{"compound": "SrPbCdO2Cl2", "space_group": "Cm, monoclinic", "system": "substitutional iodine impurity at the chlorine site (I(Cl)) (next to 2 Cd and 2 Sr), 1 in 8", "method": "HISS", "calculated largest energy gap near the Fermi level [eV]": 4.446, "calculated ε(lowest unoccupied) − ε(highest occupied) [eV]": 4.446}
{"compound": "SiWO5", "space_group": "C2/c, monoclinic", "method": "GW (G0W0 from r²SCAN)", "calculated largest energy gap near the Fermi level [eV]": 4.139, "calculated ε(lowest unoccupied) − ε(highest occupied) [eV]": 4.139}
{"compound": "In3AlAs3Sb", "space_group": "Pm", "system": "neutral In-on-Sb antisite, 32-atom cell", "method": "HISS", "remark": "doubtful", "calculated largest energy gap near the Fermi level [eV]": 0.620, "calculated ε(lowest unoccupied) − ε(highest occupied) [eV]": 0.620}
{"compound": "wolframite-type scandium orthoniobate", "space_group": "P2/c, monoclinic", "system": "substitutional tellurium impurity at the niobium site (Te(Nb)), 1 in 4", "measured": "ScNbO4 (P2/c): optical gap 4.8 eV (from a fit with excitons, not a Tauc plot, at room temperature, by diffuse reflectance, on a powder)", "method": "DFT-HSE06", "calculated largest energy gap near the Fermi level [eV]": 2.799, "calculated ε(lowest unoccupied) − ε(highest occupied) [eV]": 0.853, "net spin magnetization integrated over the cell [μ_B]": 1, "maximum spin magnetic moment on a single atom [μ_B]": 0.166}
{"compound": "InAl5P6", "space_group": "C222, orthorhombic", "method": "PBEsol0", "calculated largest energy gap near the Fermi level [eV]": 2.930, "calculated ε(lowest unoccupied) − ε(highest occupied) [eV]": 2.930}
{"compound": "ordered W0.5Mo0.5S0.5Se1.5", "system": "neutral vacancy on the selenium sublattice (V(Se)) (site 1 of 3) in a sheet, 36-atom cell", "method": "r²SCAN-L", "calculated largest energy gap near the Fermi level [eV]": 1.075, "calculated ε(lowest unoccupied) − ε(highest occupied) [eV]": 1.075}
{"compound": "NaSrRhF6", "space_group": "P312", "system": "neutral Cu interstitial, 27-atom cell", "method": "DD-r²SCANH", "calculated largest energy gap near the Fermi level [eV]": 6.388, "calculated ε(lowest unoccupied) − ε(highest occupied) [eV]": 6.388, "net spin magnetization integrated over the cell [μ_B]": 1, "maximum spin magnetic moment on a single atom [μ_B]": 0.589}
{"compound": "Li3VOF5", "space_group": "P1, triclinic", "system": "neutral vacancy on the fluorine sublattice (v(F)) (site 3 of 5), 30-atom cell", "method": "DD-RSH-CAM", "remark": "doubtful", "calculated largest energy gap near the Fermi level [eV]": 4.519}
{"compound": "AlB2As3", "space_group": "P3m1, trigonal", "system": "neutral arsenic antisite on the aluminum site (As(Al)), 54-atom cell", "method": "DFT-r2SCAN", "calculated largest energy gap near the Fermi level [eV]": 0.299, "calculated ε(lowest unoccupied) − ε(highest occupied) [eV]": 0.299}
{"compound": "Mg2CdHg4Te7", "space_group": "R3m", "system": "neutral Mg vacancy (site 2 of 2), 42-atom cell", "method": "DFT-r2SCAN", "remark": "doubtful", "calculated largest energy gap near the Fermi level [eV]": 0.233}
{"compound": "LiCaMgSiN3", "space_group": "C2/m, monoclinic", "system": "substitutional carbon impurity at the nitrogen site (C(N)) (4-fold site), 1 in 12", "measured": "LiCaMgSiN3 (C2/m): band gap 4.6 eV (powder, doped, UV/vis reflectance edge)", "method": "DFT-PBEsol", "calculated largest energy gap near the Fermi level [eV]": 2.270, "calculated ε(lowest unoccupied) − ε(highest occupied) [eV]": 0.267}
{"compound": "reidite (ZrSiO4)", "space_group": "I41/a", "measured": "ZrSiO4 (I41/amd): band gap 7.1 eV (estimate from synchrotron-excited luminescence spectra)", "method": "r²SCAN+rVV10", "calculated largest energy gap near the Fermi level [eV]": 4.763, "calculated ε(lowest unoccupied) − ε(highest occupied) [eV]": 4.763}
{"compound": "strontium metatantalate (SrTa2O6)", "space_group": "Pnma, orthorhombic", "measured": "band gap 4.4 eV (orthorhombic)", "method": "N12-SX", "calculated largest energy gap near the Fermi level [eV]": 5.060, "calculated ε(lowest unoccupied) − ε(highest occupied) [eV]": 5.060}
{"compound": "Zn2GeSi2O8", "space_group": "C2/m, monoclinic", "method": "RS-DDH", "calculated largest energy gap near the Fermi level [eV]": 5.943, "calculated ε(lowest unoccupied) − ε(highest occupied) [eV]": 5.943}
{"compound": "pyrochlore calcium pyroantimonate", "system": "substitutional germanium impurity at the antimony site (Ge(Sb)), 1 in 8", "measured": "undoped Ca2Sb2O7 (Imma): band gap 4.02 eV", "method": "DFT-HSE06", "calculated largest energy gap near the Fermi level [eV]": 1.635, "calculated ε(lowest unoccupied) − ε(highest occupied) [eV]": 0.000, "net spin magnetization integrated over the cell [μ_B]": 1, "maximum spin magnetic moment on a single atom [μ_B]": 0.245}
{"compound": "YCuO3", "space_group": "Pbcm, orthorhombic", "method": "DFT-r2SCAN", "calculated largest energy gap near the Fermi level [eV]": 1.334, "calculated ε(lowest unoccupied) − ε(highest occupied) [eV]": 1.334}
{"compound": "In7P4As3", "space_group": "Cm, monoclinic", "method": "M06-SX", "calculated largest energy gap near the Fermi level [eV]": 1.097, "calculated ε(lowest unoccupied) − ε(highest occupied) [eV]": 1.097}
{"compound": "lithium manganese dioxide (LiMnO2)", "space_group": "Fddd, orthorhombic", "system": "neutral oxygen self-interstitial (O(i)), 32-atom cell", "method": "DFT-HSE06", "calculated largest energy gap near the Fermi level [eV]": 3.412, "calculated ε(lowest unoccupied) − ε(highest occupied) [eV]": 3.412, "net spin magnetization integrated over the cell [μ_B]": 0.000, "maximum spin magnetic moment on a single atom [μ_B]": 3.451}
{"compound": "2H-copper(I) gallium oxide", "space_group": "P63/mmc, hexagonal", "measured": "CuGaO2 (Pna21): optical gap 1.47 eV (at an unstated temperature, by diffuse reflectance, on a powder)", "method": "DFT-HSE06", "calculated largest energy gap near the Fermi level [eV]": 2.442, "calculated ε(lowest unoccupied) − ε(highest occupied) [eV]": 2.442}
{"compound": "GeSiO4", "space_group": "P21/c", "method": "DFT-r2SCAN", "calculated largest energy gap near the Fermi level [eV]": 3.898, "calculated ε(lowest unoccupied) − ε(highest occupied) [eV]": 3.898}
{"compound": "SiO2", "space_group": "P21/c", "system": "Ga substituting for Si (site 3 of 4), 1 in 16", "measured": "undoped SiO2 (quartz, P3121): band gap 9.0 eV (approximate)", "method": "rev-vdW-DF2", "calculated largest energy gap near the Fermi level [eV]": 5.232, "calculated ε(lowest unoccupied) − ε(highest occupied) [eV]": 0.082}
{"compound": "Rb2TaSCl5", "space_group": "I4mm, tetragonal", "method": "r²SCAN+D3(BJ)-ATM", "calculated largest energy gap near the Fermi level [eV]": 2.532, "calculated ε(lowest unoccupied) − ε(highest occupied) [eV]": 2.532}
{"compound": "rubidium tetracyanoborate (RbBC4N4)", "space_group": "I41/a, tetragonal", "method": "DFT-r2SCAN", "calculated largest energy gap near the Fermi level [eV]": 6.709, "calculated ε(lowest unoccupied) − ε(highest occupied) [eV]": 6.709}
{"compound": "Ca6S5", "space_group": "C2/m, monoclinic", "method": "DD-r²SCANH", "calculated largest energy gap near the Fermi level [eV]": 2.337, "calculated ε(lowest unoccupied) − ε(highest occupied) [eV]": 1.258}